Calculated properties

When ScAlN2 in C2/m is calculated with B3LYP, the theoretical lowest direct bandgap is 3.344 eV.
When trigonal ordered MoS1.25Se0.75 in #156 (+2.4% biaxial strain in the (0001) plane) is calculated with GFN1-xTB (tight binding) (remark: doubtful: it relaxed to a cell whose proportions differ from the given one's by over 8%), the theoretical lowest direct bandgap is 0.370 eV.
We ran RPBE on rhombohedral K4 P2 Zn1 in #166 (+0.5% biaxial strain in the (0001) plane) and found that its theoretical lowest direct bandgap is 1.193 eV.
We ran WC on tetragonal Al1 La2 O6 Sc1 in #123 and found that its theoretical lowest direct bandgap is 2.805 eV.
When rhombohedral ordered InTe0.5Se0.5 in #160 (-4.5% biaxial strain in the (0001) plane) is calculated with PBE0@PBE, the theoretical lowest direct bandgap is 1.814 eV.
We ran PBE on BaSrHf2O6 in R3m (remark: doubtful) and found that its theoretical lowest direct bandgap is 3.667 eV.
We ran PBE on CuPt-type In0.5Ga0.5P and found that its theoretical lowest direct bandgap is 0.739 eV. In experiments on it, the band gap is 1.8 eV (CuPt-ordered, 298 K, spontaneously ordered sample, approximate value).
When tetragonal tin diselenide in #122 is calculated with HSE06@PBE, the theoretical lowest direct bandgap is 2.077 eV. Experiment gives SnSe2 (P-3m1) a smallest direct gap of 1.62 eV (optical measurement).
When monoclinic In1 N8 Sc1 Y6 in #12 (+3% uniaxial strain along [100]) is calculated with PBEsol, the theoretical lowest direct bandgap is 0.607 eV.
When monoclinic O5 Sn1 W1 in #6 (+1.6% biaxial strain in the (001) plane, other dimensions held) is calculated with r²SCAN, the theoretical lowest direct bandgap is 1.564 eV.
We ran HSE06 on an isolated sheet of Pt2 Sn1 Te6 and found that its theoretical lowest direct bandgap is 1.192 eV.
When trigonal Al2 As2 Ga1 P1 in #156 (-0.75% uniaxial strain along [0001]) is calculated with PBEsol, the theoretical lowest direct bandgap is 1.210 eV.